Calculated properties

[r2SCAN+rVV10] Sr2SnSe5 in P21212: volume = 27 Å³ per atom [observed: volume 26.99 Å³/atom (293 K, diffraction)]
[DFT-PBE] Y5Si3 in P63/mcm: volume = 25 Å³ per atom
[optB88-vdW] L21 Rh2MnGe: volume = 14 Å³ per atom
[SCAN] cubic perovskite BaTiO3: volume = 13 Å³ per atom [observed: volume 12.86 Å³/atom (diffraction)]
[r2SCANh] MnSn2 in I4/mcm: volume = 22 Å³ per atom [observed: volume 20.13 Å³/atom (diffraction)]
[r2SCAN+D3] Ag2Mo2O7 in P-1: volume = 13 Å³ per atom [observed: volume 13.37 Å³/atom (diffraction)]
[PBE0] Ba2YTaO6 in Fm-3m: volume = 15 Å³ per atom
[HSEsol] C14 TaMn2: volume = 15 Å³ per atom [observed: volume 13.26 Å³/atom (diffraction)]